DFT results

Compound & Symmetry & Case & Functional & Remark & Result & lab value \\
\hline
NaAlAsH & P6_3mc & -2% uniaxial deformation along [11-20] & PET-OMAD-S (machine-learned potential) & - & volume per atom 18.3 Å³/atom & - \\
Pt-Ni-Cu-Al compound PtNiCuAl3 & P3m1 & -1.2% uniaxial deformation along [1-100] & DFT (PBEsol) & - & electron-phonon interaction constant lambda 0.346; conduction-electron mean free path at 300 K 15.07 nm & - \\
ilmenite-type NaNbO3 & - & -2% biaxial strain parallel to (0001) & PBE0 & - & calculated direct band gap 6.526 eV & unstrained NaNbO3 (Pbcm): smallest direct gap = 4.45 eV (295 K, spectroscopic ellipsometry) \\
ordered SnSe0.5S0.25Te0.25 & Cmmm & - & hybrid DFT (HSE06) & - & enthalpy of formation -0.33 eV/atom & - \\
Na2MnSnSTe3 & Cm & - & DFT (PBEsol) & - & enthalpy of formation -0.44 eV/atom & - \\
ordered In0.5Al0.5P0.5Sb0.5 & Pmm2 & - & DFT (r2SCAN) & - & longest Sb bond length in the first coordination shell 2.769 Å & - \\
Mg4As2O & I4/mmm & - & MACE-MPA-0 (machine-learned potential) & - & VRH shear modulus G 42.69 GPa; polycrystalline Young's modulus (Hill) 108.8 GPa; C11 136.3 GPa; C12 35.01 GPa; C13 57.73 GPa; C33 155.1 GPa & - \\
zirconium selenide (ZrSe) & P4/nmm & - & DFT (r2SCAN) & doubtful & Fermi-surface average of v_F 2.929 10⁵ m/s & - \\
SrWO4 & P2/c & - & DFT (r2SCAN) & doubtful: it includes the strain energy of another functional's geometry & enthalpy of formation -2.81 eV/atom & SrWO4 (I41/a): formation enthalpy = -1635 kJ/mol (298 K) \\
La-Ru-Rh compound LaRuRh & Imma & - & DFT (r2SCAN) & without LO-TO splitting & maximum zone-center phonon frequency (no LO-TO splitting) 251 1/cm & - \\
Dy-Cu-Au compound Dy2CuAu & Fm-3m & +3% [110]/[001] shear strain & DFT (PBEsol) & - & Fermi-surface average of v_F 0.869 10⁵ m/s; spin polarization near the Fermi level -85.80 %; largest local magnetic moment (spin contribution) 4.654 μB; shear stress τ 0.946 GPa & - \\
M'-LuTaO4 & P2/c & +1.2% biaxial strain parallel to (100) & DFT (PBEsol) & - & lowest zone-centre optic mode frequency (negative when imaginary) 86.25 1/cm; mean electronic dielectric constant ε_∞ 4.775; n_avg (long-wavelength limit, mean over directions) 2.185 & unstrained LuTaO4 (M'-type fergusonite, P2/a, P2/c): electronic permittivity = 4.18 (ceramic, 300 K, infrared reflectivity fit) \\
calcium tin sulfide (CaSnS2) & P4/nmm & initialized as orthorhombic Pmn2_1 & DFT (r2SCAN) & - & enthalpy of formation -1.41 eV/atom & - \\
ordered AgInTe1.5Se0.5 & C2 & - & DFT (r2SCAN) & - & volume per atom 32.5 Å³/atom & - \\
ZnGa2SeSTe2 & P1 & -3% biaxial strain parallel to (100) & DFT (PBEsol) & doubtful & mean electronic dielectric constant ε_∞ 9.458; n_avg (long-wavelength limit, mean over directions) 3.075 & - \\
Mn-In compound MnIn & P4/mmm & - & DFT (r2SCAN) & - & net magnetic moment μ 1.90 μ_B/atom & - \\
MgSO4 & Cmcm & 5 GPa & MVS & - & calculated direct band gap 7.571 eV & - \\
LaRuNAs & P4/nmm & - & hybrid DFT (HSE06) & - & calculated energy band gap 0.00 eV & - \\
3R-MoTe2 & R3m & - & DFT (LDA) & - & volume per atom 24.2 Å³/atom & MoTe2 (P63/mmc): volume = 24.96 Å³/atom (diffraction) \\
V-Ir-Pt compound V3IrPt2 & C2/m & - & DFT (r2SCAN) & - & mean density of states in a window of roughly ±0.2 eV centred on E_F 0.692 states/eV per atom & - \\
FeB-type TiSi & Pnma & - & DFT (r2SCAN) & - & longest Ti bond length in the first coordination shell 2.753 Å & - \\
barium lead sulfide (BaPb3S4) & Cmmm & - & DFT (PBEsol) & - & volume per atom 27.2 Å³/atom & - \\
Nb-Zn-Ga compound NbZn2Ga & P4/mmm & - & PBEsol+DMFT & - & largest long-lived d-shell local moment in the paramagnetic state 0.083 μB; max. d-shell μ_inst 1.726 μB; m*/m_band 1.082 & - \\
gold aluminum sulfide (AuAlS2) & I-42d & - & PBEsol+U & - & volume per atom 20.4 Å³/atom & - \\
ordered In0.75Ga0.25P0.25Sb0.75 & Pm & +3% [001]/[010] shear strain & DFT (PBEsol) & - & strain energy per atom 2.153 meV/atom; shear stress τ 0.759 GPa & - \\
Mn-Pt-Co-Ni compound MnPtCoNi5 & P4/mmm & - & r2SCAN+rVV10 & - & volume per atom 11.5 Å³/atom & - \\
cristobalite-type PNO & I2_12_12_1 & - & DFT (LDA) & - & calculated direct band gap 5.536 eV & - \\
Ta-Mo compound TaMo8 & I4/mmm & - & v2-sregTM & - & mean density of states in a window of roughly ±0.2 eV centred on E_F 0.517 states/eV per atom & - \\
Al2NP & Pmm2 & - & SCAN & - & mean density of states in a window of roughly ±0.4 eV centred on E_F 0.034 states/eV per atom & - \\
SiH3Cl & Cmc2_1 & 4 GPa & PET-OMAD-S+D3(BJ) (machine-learned potential) & - & lowest zone-centre optic mode frequency (negative when imaginary) 76.79 1/cm & - \\
wurtzite GaP & P6_3mc & - & DFT (r2SCAN) & - & mean κ_lat (T = 300 K) 115.4 W m⁻¹ K⁻¹; lattice thermal conductivity perpendicular to the c axis at 300 K 117.5 W m⁻¹ K⁻¹; κ_L along the c axis at 300 K 111.2 W m⁻¹ K⁻¹; mean phonon thermal conductivity κ_ph at 300 K, excluding phonon-isotope scattering 127.5 W m⁻¹ K⁻¹ & GaP (F-43m): thermal conductivity = 110 W/(m K) (300 K), thermal conductivity = 110 W/(m K) (298 K, undoped); GaP (zincblende, F-43m): thermal conductivity = 77 W/(m K) (298 K) \\
Ba-Cd-Au-Zn compound BaCd2AuZn & I4mm & - & DFT (r2SCAN) & - & enthalpy of formation -0.42 eV/atom & - \\